First-principles data

compound	symmetry	system	theory	remark	result	experiment
Al	Fm-3m	under a constant hydrostatic tension of 2 GPa	RPBE	-	unit cell dimension a 4.101 Å	Al (Fm-3m) at ambient pressure: a = 4.05 Å
zincblende Al0.67Sc0.33N with 12.5% B cation substitution	-	cell and ions relaxed to zero stress, single Al26Sc16B6N48 SQS cell	r2SCAN	not checked against measurements	a-axis length 4.467 Å	-
YCu2Si2	I4/mmm	-	r2SCAN	-	unit cell dimension a 3.9634 Å; cell length c 9.9124 Å	-
AlN in the layered hexagonal phase, with the layers constrained to be flat	-	on a wurtzite-phase (0001) template at +2% epitaxial strain	PBEsol	not checked against measurements	a-axis length 3.175 Å; cell length c 4.300 Å	-
beryllium- and titanium-codoped wurtzite GaN, with 16.7% and 16.7% of cation sites occupied, respectively	-	cell and ions relaxed to zero stress, single Ga32Be8Ti8N48 SQS cell	r2SCAN+rVV10	not checked against measurements	a-axis length 3.146 Å; cell length c 5.057 Å	-
TiO2:Al (rutile, 2 Al_Ti + 1 V_O in 16 f.u.)	-	(101) film, biaxial strain ε = -2%, minimum-energy configuration among those sampled, P1, ideal rutile coordinate system	LDA	not checked against measurements; the rutile cell can't hold a distortion that may lower it; for one orientation of the dopants	unit-cell dimension a 4.492 Å; lattice constant b 4.446 Å; unit-cell dimension c 2.928 Å; formula-unit volume 29.22 Å^3; maximum lattice angle deviation from 90° 1.8 °	-
cubic zinc-blende (F-43m) Al0.83Sc0.17N with 6.25% O on the anion sublattice and compensating cation vacancies on 2.08% of cation sites	-	cell and ions relaxed to zero stress, single Al39Sc8N45O3 SQS cell	r2SCAN+rVV10	not checked against measurements	a-axis length 4.446 Å	-
Mg-doped wurtzite ZnO with Mg on 33.3% of cation sites	-	(0001) film, biaxial strain ε = 0%, one quasi-random cation arrangement in a Zn32Mg16O48 cell	r2SCAN	not checked against measurements	a-axis length 3.247 Å; cell length c 5.173 Å	-
(Zn, Hf) co-doped layered hexagonal AlN with 12.5% Zn and 12.5% Hf on the cation sites, layers held flat	-	cell and ions relaxed to zero stress, single Al36Zn6Hf6N48 SQS cell	r2SCAN+rVV10	not checked against measurements	a-axis length 3.362 Å; cell length c 4.293 Å	-
Ge (germanium)	Fd-3m	with an isotropic external pressure maintained at 8 GPa	PBEsol	-	unit cell dimension a 5.499 Å	-
anatase TiO2 co-doped with 1 Be and 1 W on Ti sites per 8 formula units	-	lowest-energy config. found, stress σ = 0, s.g. P1, ideal anatase axes a ≤ b	r2SCAN+rVV10	not checked against measurements	unit-cell dimension a 3.769 Å; lattice constant b 3.793 Å; unit-cell dimension c 9.507 Å; formula-unit volume 33.97 Å^3; maximum lattice angle deviation from 90° 0.2 °	-
perovskite phase of SrSnO3	-	I4/mcm phase, (001) film, biaxial strain of -3%, a ≤ b in pseudocubic notation	LDA	not checked against measurements	unit-cell dimension a 3.886 Å; lattice constant b 3.886 Å; unit-cell dimension c 4.142 Å; formula-unit volume 62.54 Å^3; mean angle subtended at a shared anion by adjacent octahedral cations 160.9 °	-
perovskite BaZrO3	-	stress-free, space group I4/mcm, pseudocubic axes a ≤ b ≤ c	LDA	this method missed its lab check	unit-cell dimension a 4.137 Å; lattice constant b 4.137 Å; unit-cell dimension c 4.164 Å; formula-unit volume 71.26 Å^3	-
BaPd2As2	P4/mmm	-	r2SCAN	-	unit cell dimension a 4.372 Å; cell length c 5.828 Å	a = 4.344, c = 5.754 Å (CeMg2Si2-type, primitive tetragonal, powder XRD)
polar orthorhombic (Pca21) HfO2 with Mg on 3.12% of the cation sites and compensating vacancies on 1.56% of the O sites	-	(001) film at +3% biaxial strain, one quasi-random Hf31MgO63 cell	LDA	not checked against measurements	a-axis length 5.329 Å; b 5.124 Å; cell length c 4.919 Å	-
layered hexagonal GaN alloyed with Y (16.7% of the cation sublattice), flat layers imposed	-	on a wurtzite-phase (0001) template at -3% epitaxial strain, single quasirandom Ga40Y8N48 supercell	PBEsol	not checked against measurements	a-axis length 3.189 Å; cell length c 5.777 Å	-
rock-salt GaN doped with 29.2 at.% Sc (cation basis)	-	cell and ions relaxed to zero stress, single Ga34Sc14N48 SQS cell	LDA	-	a-axis length 4.265 Å	-
polar orthorhombic ZrO2 (space group 29) with cation-site In at 6.25% and compensating O vacancies on 1.56% of the O sublattice	-	cell and ions relaxed to zero stress, single Zr30In2O63 SQS cell	LDA	not checked against measurements	a-axis length 5.212 Å; b 5.025 Å; cell length c 5.050 Å	-
CaPt2Ge2	P4/nmm	-	r2SCAN	the lattice has imaginary phonons at 295 K in one or more functionals	unit cell dimension a 4.2995 Å; cell length c 10.157 Å	-
strontium- and hafnium-codoped wurtzite AlN, with 25% and 25% of cation sites occupied, respectively	-	cell and ions relaxed to zero stress, single Al24Sr12Hf12N48 SQS cell	r2SCAN	not checked against measurements	a-axis length 3.457 Å; cell length c 5.283 Å	-
perovskite LaAlO3	-	(001) film at +3% biaxial strain, space group Imma, pseudocubic axes a ≤ b	LDA	not checked against measurements	unit-cell dimension a 3.861 Å; lattice constant b 3.861 Å; unit-cell dimension c 3.663 Å; formula-unit volume 54.61 Å^3; mean angle subtended at a shared anion by adjacent octahedral cations 166.8 °	-
zincblende GaN with 25% La cation substitution	-	cell and ions relaxed to zero stress, single Ga36La12N48 SQS cell	r2SCAN	not checked against measurements	a-axis length 4.758 Å	-
TiO2:Al (rutile, 2 Al_Ti + 1 V_O in 8 f.u.)	-	lowest arrangement found, (101) film at 0% biaxial strain, space group Cm, the ideal rutile cell's axes	PBEsol	not checked against measurements	unit-cell dimension a 4.549 Å; lattice constant b 4.549 Å; unit-cell dimension c 2.948 Å; formula-unit volume 30.48 Å^3; maximum lattice angle deviation from 90° 1.9 °	-
Nb3Si	I-4	-	r2SCAN	-	unit cell dimension a 10.292 Å; cell length c 5.147 Å	-